Calculated properties

compound & space group & case & theory & remark & result & measured \\
\hline
Sc2W2C3 & P-1, No. 2 & substitutional Mo on the W site (MoW), 1 out of 10 & HSE06 hybrid DFT & - & density of states within about 0.4 eV of the Fermi level 0.254 states/eV per atom & - \\
Zn2CdHg2Se2Te3 & Cm & - & r2SCAN meta-GGA & - & energy of formation -0.46 eV per atom & - \\
NbSnS3Se & Pm & - & HSE06+D3(BJ) & - & density of states within about 0.4 eV of the Fermi level 0.305 states/eV per atom & - \\
(001)-oriented InGaAl2O6 surface & C2/c, No. 15 & slab thickness = 10.4 Å & HSE12s+SOC & doubtful: it includes the strain energy of another functional's geometry & surface energy 1.14 J/m² & - \\
(10-10)-oriented corundum-type In2S3 surface & - & slab thickness = 5.7 Å & r2SCAN meta-GGA & - & ionization potential 6.77 eV & - \\
(001)-oriented Nb5Se4 surface & I4/m, No. 87 & slab thickness = 3.4 Å & r2SCAN meta-GGA & - & work function 3.92 eV & - \\
Ca8Bi3AsO2 & Amm2, No. 38 & - & SevenNet-l3i5+D3(BJ) (machine-learned potential) & - & bulk modulus 48 GPa & - \\
(101)-oriented CaSc2In3 surface & P4/mmm, No. 123 & slab thickness = 13.6 Å & r2SCAN meta-GGA & - & density of states within about 0.2 eV of the Fermi level 0.643 states/eV per atom & - \\
GdCu4In & F-43m, No. 216 & substitutional Ca on the Gd site (CaGd), 1 out of 4 & HSE06 hybrid DFT & - & calculated gap between filled and empty levels 0.000 eV & - \\
(010)-oriented Tl3ClBr2 surface & Immm, No. 71 & slab thickness = 13.0 Å & DFT-LDA & doubtful: it includes the strain energy of another functional's geometry & surface energy 0.17 J/m² & - \\
HgZn7S7Te & Pm, No. 6 & - & HSE06 hybrid DFT & doubtful: it includes the strain energy of another functional's geometry & energy of formation -0.77 eV per atom & - \\
wolframite-type MgMoO4 & - & substitutional Ti on the Mo site (TiMo), 1 out of 4 & MN15 & doubtful & calculated widest gap near the Fermi level 4.319 eV & MgMoO4 (C2/m): optical gap 4.97 eV (the energy at which the edge's Urbach tails converge, from 100 to 500 K, by optical absorption, on a single crystal) \\